First-principles data

When a Ni_Fe⁰ center (site 2 of 6) in Fe6CoPtNi4 (Cm, No. 8) (36-atom cell) is calculated with r2SCAN, the average outward relaxation of the first-neighbor shell around the defect is -0.032 Å and the max. displacement of host atoms is 0.067 Å.
We ran HSE06 on the (001) surface of ullmannite-type IrSbSe (P213) (12.4 Å film) and found that its γ_surf is 1.25 J/m2.
When Sc4CS3 (Cmmm, No. 65) is calculated with BLYP, the ΔE_f is -1.68 eV atom⁻¹.
We ran r2SCAN on Y2Co4GaGe3 (C222, No. 21) and found that its density of states N(E) averaged over approximately E_F ± 0.4 eV is 0.735 states/eV per atom.
We ran r2SCAN on a Na4SnSe4(001) slab (P-421c, No. 114) (10.9 Å film) and found that its ionization energy is 5.91 eV.
When Si substituting for As (next to 2 As and 8 V) in V5As3 (C2/c) (1 in 12) is calculated with LDA (remark: doubtful: it includes the strain energy of another functional's geometry), the ΔE_sub is -1.01 eV.
We ran r2SCAN+D3(BJ) on S substituting for Se (3-fold site) in ScSe5 (Cmcm) (1 in 30) (remark: doubtful: the cells may differ in a second way, such as a distortion that only some of them made, so their differences needn't come from the stated change) and found that its lattice parameter a is 3.780 Å, its b-axis length is 14.43 Å, its c is 11.25 Å, its mean separation between the doped site and its nearest neighbour (NN) is 2.248 Å and its lattice volume change on a per-atom basis is -0.254 %.
When an Ag_Pt⁰ center in Mo6PtAg (Pm-3, No. 200) (32-atom cell, from the pure elements) is calculated with HSE06 (remark: doubtful: it includes the strain energy of another functional's geometry), the defect formation energy is 2.35 eV.
We ran PBEsol on a Cd5STe4(100) slab (I-4m2, No. 119) (6.8 Å film) and found that its calculated minimum vertical band gap is 1.175 eV.
When a N_O center in RuO2 (Pa-3, No. 205) (1 in 32) is calculated with r2SCAN+rVV10, the density of states N(E) averaged over approximately E_F ± 0.4 eV is 0.529 states/eV per atom.
When Mo2SSe2Te (Cm, No. 8) is calculated with PET-OMAD-S+D3(BJ) (machine-learned potential) (remark: without LO-TO splitting), the maximum zone-center phonon frequency (no LO-TO splitting) is 402 1/cm.
When Ni12AlAgCu2 (P-1) is calculated with EAM (force field), the polycrystalline shear wave velocity is 2.584 km/s and the Debye temperature Θ_D from the average sound velocity is 378.6 K.
We ran vdW-DF2 on Sr2BaCa3N2Sb2 (Fmmm, No. 69) and found that its cell volume per atom is 28.0 A^3/atom.
We ran N12 on BaSrMgS2I2 (I4mm, No. 107) and found that its ΔE_f is -1.62 eV atom⁻¹.
When a LaYNiCu(110) slab (F-43m, No. 216) (7.3 Å film) is calculated with r2SCAN, the γ_surf is 0.96 J/m2.
We ran r2SCAN on an Al_Zn center (site 1 of 2) in beta-ZnP2 (P21/c, No. 14) (1 in 8) and found that its lattice parameter a is 8.710 Å, its b-axis length is 7.249 Å, its c is 7.672 Å, its ⟨d_NN⟩ (dopant site, 4-fold coordination) is 2.378 Å and its lattice volume change on a per-atom basis is 0.312 %.
We ran HSE06 on a B_C center (site 1 of 2) in Ti5C3P2 (R-3m, No. 166) (1 in 12) and found that its density of states N(E) averaged over approximately E_F ± 0.4 eV is 0.320 states/eV per atom.
When Ga5P4As (I-4m2, No. 119) is calculated with r2SCAN (remark: doubtful), the electron effective mass is 0.30 m_0.
When an Ir8Pt(100) slab (I4/mmm, No. 139) (16.3 Å film) is calculated with HSE06, the calculated bandgap energy is 0.00 eV.
We ran HSE06 on a Sn_B center (site 5 of 5) in MgB7 (Imma, No. 74) (1 in 56) and found that its calculated width of the largest electronic gap close to E_F is 1.281 eV and its calculated HOMO-LUMO energy gap ΔE_HL is 0.000 eV. Measurements on undoped MgB7 (Imma) find a band gap of 1.9 eV (single crystal, UV-vis spectroscopy).
We ran PBEsol on a LaZn3Al(100) slab (I4mm, No. 107) (4.3 Å film) and found that its E_vac − E_F is 3.90 eV.
We ran r2SCAN+D3(BJ)-ATM on a LuYO4(010) slab (Cm, No. 8) (7.3 Å film) and found that its γ_surf is 1.65 J/m2.
We ran LC-ωPBE on a Cs_K center in K2Te3 (Pnma, No. 62) (1 in 24) and found that its calculated width of the largest electronic gap close to E_F is 6.079 eV and its calculated HOMO-LUMO energy gap ΔE_HL is 6.079 eV.
We ran HSE06 on a Hg3ZnS4(010) slab (Cm, No. 8) (8.1 Å film) and found that its E_vac − E_CBM is 4.39 eV.
We ran HSE06 on MgLa2 (Cmcm) and found that its density of states N(E) averaged over approximately E_F ± 0.2 eV is 0.976 states/eV per atom.
We ran EAM (force field) on FeCuPt3Pd4 (Fmm2, No. 42) and found that its polycrystalline shear wave velocity is 2.085 km/s and its Debye temperature Θ_D from the average sound velocity is 291.0 K.
We ran rVV10 on a neutral S vacancy (site 3 of 3) in ZrSnS3Se (Cm) (36-atom cell) and found that its density of states N(E) averaged over approximately E_F ± 0.4 eV is 0.157 states/eV per atom.
We ran r2SCAN on a Ge_In center (site 1 of 4) in In2AlAs3 (P1, No. 1) (1 in 12) and found that its lattice parameter a is 4.199 Å, its b-axis length is 8.431 Å, its c is 9.426 Å, its ⟨d_NN⟩ (dopant site, 4-fold coordination) is 2.530 Å and its lattice volume change on a per-atom basis is -0.410 %.
When SrMg2PtGe (I4mm, No. 107) is calculated with r2SCAN-L, the density of states N(E) averaged over approximately E_F ± 0.4 eV is 0.435 states/eV per atom.
We ran r2SCAN on Mg2Cd2Zn4Te5Se3 (Pm) and found that its cell volume per atom is 29.0 A^3/atom.
We ran r2SCAN on the (10-11) surface of CoAs2O6 (P-31m) (9.1 Å film) (remark: not the ground state) and found that its ionization energy is 6.71 eV.
When Fe3Pt4Ni2 (C2/m, No. 12) is calculated with optB88-vdW, the total magnetic moment per atom is 1.27 Bohr magnetons per atom.